Calculated properties

1. monoclinic potassium chlorate (P2<sub>1</sub>/m): DFT-PBEsol cell parameter a 4.635 Å, lattice constant b 5.607 Å, unit cell dimension c 7.097 Å, lattice parameter β 109.23 degrees [expt.: a = 4.657, b = 5.591, c = 7.099 Å (single crystal, single-crystal X-ray diffraction, on the paper's own axes)]
2. vanadyl molybdate (P4/n): DFT-PBE V spin moment 0.49 Bohr magnetons [expt.: ordered moment 0.41 μB (for V, 2 K, neutron powder diffraction)]
3. Bi12 Ge1 O20 (I23): HSE06+D3 static relative permittivity 32.0 [expt.: static permittivity 38.6 (single crystal)]
4. strontium hexaferrite (P6<sub>3</sub>/mmc): r2SCAN+rVV10 cell parameter a 5.845 Å, unit cell dimension c 22.886 Å [expt.: a = 5.864, c = 23.03 Å (magnetoplumbite (M-type), 298 K)]
5. perovskite BaZrS3 (Pnma): rev-vdW-DF2 E<sub>f</sub> -1.97 eV/atom
6. zinc-blende boron phosphide: revPBE elastic stiffness c33 332 GPa, elastic stiffness c44 181 GPa, elastic stiffness c66 181 GPa [expt.: C44 160 GPa (293 K)]
7. BiMn2O5 (Pbam): BEEF-vdW E<sub>f</sub> -1.64 eV/atom
8. C15 GdRh<sub>2</sub>: BLYP cell parameter a 7.699 Å [expt.: a = 7.525 Å (MgCu2 type)]